Simulation summary

Experimentally, HfSiO4 (I41/amd) has a volume of 10.73 Å³/atom (diffraction). Calculations on HfSiO4 in P2 with DFT-PBEsol yield an average volume per atom of 18.6 A^3/atom.
Experiment gives LaCo5 (P6/mmm) a volume of 14.96 Å³/atom (diffraction). Calculations on CaCu5-type LaCo5 with CHGNet 0.3.0 (machine-learned potential) yield an average volume per atom of 14.5 A^3/atom.
With MACE-MPA-0 (machine-learned potential), we obtain for Ni4AgAuSn2 in P4/mmm an average volume per atom of 14.8 A^3/atom.
As measured, unstrained SnSe2 (P-3m1) has a volume of 25.73 Å³/atom (diffraction). With PBE+D3(BJ), we obtain for CdI2-type SnSe2 (-0.75% uniaxial strain along [1-100]) an average volume per atom of 25.5 A^3/atom.
With PET-MAD-S 1.6 (machine-learned potential), we obtain for Ga2AlAsSb2 in P3m1 an average volume per atom of 27.1 A^3/atom.
In the lab, unstrained Li (Fm-3m) shows a volume of 21.35 Å³/atom (diffraction). Calculations on Li in Fm-3m (+3% biaxial strain in the (111) plane) with MS2 yield an average volume per atom of 20.9 A^3/atom.
Calculations on CuZnGaSb2 in Pmmm with PET-MAD-S 1.6 (machine-learned potential) yield an average volume per atom of 21.2 A^3/atom.
With DFT-r2SCAN, we obtain for LiY6Ag in P-6m2 an average volume per atom of 28.7 A^3/atom.
With DFT-r2SCAN, we obtain for wurtzite SiGe in P63mc an average volume per atom of 21.4 A^3/atom.
With PET-OMat-S (machine-learned potential), we obtain for BaPbH4 in P-6m2 an average volume per atom of 14.9 A^3/atom.
Calculations on Be2Zn3S3Se2 in R3m (-1.5% biaxial strain in the (0001) plane) with PET-OMAD-S (machine-learned potential) yield an average volume per atom of 18.0 A^3/atom.
With DFT-PBE, we obtain for IrNiCu2 in Pmm2 an average volume per atom of 12.5 A^3/atom.
Calculations on TaWCo6 in P4/mmm with WC yield an average volume per atom of 11.4 A^3/atom.
With DFT-PBEsol, we obtain for Si6C in R3m (-2.25% uniaxial strain along [11-20]) an average volume per atom of 16.9 A^3/atom.
Calculations on MgCdTe2 in R3m (-0.75% biaxial strain in the (0001) plane) with PET-OMat-S (machine-learned potential) yield an average volume per atom of 35.1 A^3/atom.
Calculations on FeSb in P63/mmc (spins ferromagnetic) with DFT-PBEsol yield an average volume per atom of 16.8 A^3/atom.
Calculations on Au2CrF6 in P42/mnm with PBE+U yield an average volume per atom of 15.3 A^3/atom.
Calculations on NbAsO5 in P4/nmm (-2% uniaxial strain along [110]) with MACE-MPA-0+D3(BJ) (machine-learned potential) yield an average volume per atom of 13.4 A^3/atom.
Calculations on ordered Ga0.5Al0.5Sb in P-4m2 with DFT-PBE yield an average volume per atom of 30.5 A^3/atom.
With optB88-vdW, we obtain for YGe2InTe5 in P3m1 (-2% biaxial strain in the (0001) plane) an average volume per atom of 30.2 A^3/atom.
Calculations on LN-type ZnSnO3 with DFT-PBEsol yield an average volume per atom of 11.2 A^3/atom.
In the lab, InSb (F-43m) shows a volume of 33.98 Å³/atom (diffraction). With revTPSS, we obtain for wurtzite InSb an average volume per atom of 35.1 A^3/atom.
Calculations on Cd3In2Ge3C2 in P-6m2 (at 3 GPa) with PET-OMat-S (machine-learned potential) yield an average volume per atom of 20.5 A^3/atom.
Experimentally, YAs (Fm-3m) has a volume of 24.21 Å³/atom (diffraction). Calculations on rock-salt YAs in Fm-3m with DFT-PBE yield an average volume per atom of 24.7 A^3/atom.